Q: What does HSE06+D3 give for CO2 in P42/mnm (remark: doubtful)?
A: The directionally averaged hole effective mass (harmonic mean) is 3.521 m0.

Task: estimate the TM result for cubic Laves phase UAl₂.
Answer: electronic density of states near the Fermi level (within about 0.2 eV) 1.632 states/eV per atom, spin polarization near EF 38.73 % and largest atomic spin magnetic moment 2.221 μ_B

Q: What does r2SCAN meta-GGA give for Sn₅ZnSe₅Te in Pmm2, No. 25?
A: The calculated Eg is 0.00 eV.

Task: estimate the GGA-PBEsol result for NiCdF6 in R-3 (-2% uniaxial strain along [0001]) (remark: doubtful).
Answer: average electron effective mass 3.54 m0

Task: estimate the r2SCAN meta-GGA result for Sb₄MnSe₈ in R3̄m, No. 166 (+0.8% biaxial strain in the (0001) plane).
Answer: magnetization M 0.31 μ_B/atom

Q: What does GGA-PBEsol give for Sc₇Ge₂Te₂ in Imm2, No. 44 (+0.75% uniaxial strain along [001])?
A: The electronic density of states near the Fermi level (within about 0.4 eV) is 1.016 states/eV per atom, the strain energy per atom is 0.198 meV/atom and the uniaxial stress (tension positive) is 0.651 GPa.

Q: What does HSE06 hybrid DFT give for CdSiP₂ chalcopyrite (-2.4% uniaxial strain along [110])?
A: The calculated Eg is 2.10 eV.
Experiment gives unstrained CdSiP2 (I-42d) a band gap of 2.2 eV.

Q: What does r2SCAN meta-GGA give for La₂Si₂O₇ in C2/m, No. 12?
A: The heat of formation is -3.43 eV atom⁻¹.

Task: estimate the AM05 result for SrCd₃Ga₂ in P6/mmm, No. 191.
Answer: calculated Eg 0.00 eV

Task: estimate the rev-vdW-DF2 result for Mo4SSe3Te4 in Cm (at 2 GPa).
Answer: mean atomic volume 21.7 Å3/atom

Task: estimate the GGA-PBEsol result for ZrPd₃Ge₄ in Pm, No. 6.
Answer: electronic density of states near the Fermi level (within about 0.2 eV) 0.560 states/eV per atom

Q: What does BEEF-vdW give for Mg₃Hg₄Se₂Te₅ in R3m, No. 160 (+0.8% uniaxial strain along [0001])?
A: The mean atomic volume is 34.6 Å3/atom.

Task: estimate the GGA-PBEsol result for Sc₂In₂GaN₅ in R3m, No. 160 (at 10 GPa) (remark: doubtful).
Answer: directionally averaged hole effective mass (harmonic mean) 0.439 m0

Task: estimate the RPA@r²SCAN result for CaBiF₆ in C2/m, No. 12.
Answer: heat of formation -2.69 eV atom⁻¹

Q: What does r²SCAN-L give for NbGaF₃ in Pm3̄m, No. 221?
A: The electronic density of states near the Fermi level (within about 0.2 eV) is 1.319 states/eV per atom.

Q: What does MACE-MPA-0 (machine-learned potential) give for Ba₂CaNb₃O₉ in P3̄m1, No. 164?
A: The heat of formation is -2.87 eV atom⁻¹.

Q: What does SCAN give for RuAl₂ in Fm3̄m, No. 225?
A: The heat of formation is -0.47 eV atom⁻¹.

Q: What does r²SCAN+D3(BJ) give for SeO3 in P-421c?
A: The cell parameter a is 9.599 Å, the lattice parameter c is 5.074 Å, the ρ is 3.607 g/cm^3 and the mean NN distance is 1.642 Å.
When it is measured, a = 9.636, c = 5.28 Å (diffraction) and the density is 3.44 g/cm³ (tetragonal, 298 K).

Task: estimate the MACE-MPA-0 (machine-learned potential) result for Mn₃FeV₂Al₂ in Fmmm, No. 69.
Answer: heat of formation -0.31 eV atom⁻¹

Q: What does SevenNet-0 (machine-learned potential) give for Li₃MgMo₂Pd₁₈ in I4mm, No. 107 (remark: without LO-TO splitting)?
A: The highest-frequency Γ mode without LO–TO splitting is 306 cm^-1.

Task: estimate the PBEsol+SOC result for Fe₆Al₂O in Fm3̄m, No. 225 (spins parallel).
Answer: magnetization M 0.86 μ_B/atom

Task: estimate the HSE06 hybrid DFT result for Sr₂Cu₂MgO₂Se₂ in I4/mmm, No. 139.
Answer: calculated Eg 2.60 eV

Task: estimate the DFT-LDA result for HfZrTiSe6 in Cm.
Answer: electronic density of states near the Fermi level (within about 0.2 eV) 0.134 states/eV per atom

Task: estimate the r²SCAN+D3(BJ)+SOC result for CI₃F₃Si in C2/m, No. 12 (at 1.5 GPa).
Answer: directionally averaged hole effective mass (harmonic mean) 1.583 m0

Task: estimate the PET-OMAD-S (machine-learned potential) result for InAl₄P₄Sb in R3m, No. 160 (remark: without LO-TO splitting).
Answer: highest-frequency Γ mode without LO–TO splitting 441 cm^-1

Q: What does optB86b-vdW give for La₂Pd₄Al₃Si in P4̄m2, No. 115 (+2.4% biaxial strain in the (100) plane, other dimensions held) (remark: doubtful)?
A: The electronic density of states near the Fermi level (within about 0.2 eV) is 0.632 states/eV per atom.

Task: estimate the HSE06 hybrid DFT result for Ti2TaIr in P42/mmc (remark: doubtful: it includes the strain energy of another functional's geometry).
Answer: heat of formation -0.64 eV atom⁻¹

Q: What does PBEsol+D3 give for HgSnAs₂ in Cm, No. 8?
A: The electronic density of states near the Fermi level (within about 0.2 eV) is 0.228 states/eV per atom and the Fermi-surface average of vF is 4.363 10⁵ m/s.

Task: estimate the GGA-PBEsol result for Sr₂ZrNi₃Sb₄ in P4̄m2, No. 115 (remark: without LO-TO splitting).
Answer: highest-frequency Γ mode without LO–TO splitting 226 cm^-1

Task: estimate the HSEsol result for Ti4InN2S in P-6m2 (remark: without LO-TO splitting).
Answer: highest-frequency Γ mode without LO–TO splitting 608 cm^-1

Task: estimate the r2SCAN meta-GGA result for Ta₂Ni₃ in P4/nmm, No. 129 (+0.5% biaxial strain in the (001) plane).
Answer: cell parameter a 3.161 Å, lattice parameter c 13.56 Å, ρ 13.18 g/cm^3, mean NN distance 2.583 Å, minimum distance from Ni to its nearest neighbors 2.582 Å and longest center-to-vertex distance in the Ni coordination polyhedron 2.618 Å

Q: What does HISS give for YP in Cmcm?
A: The mean atomic volume is 22.4 Å3/atom.
Experimentally, YP (Fm-3m) has a volume of 22.69 Å³/atom (diffraction).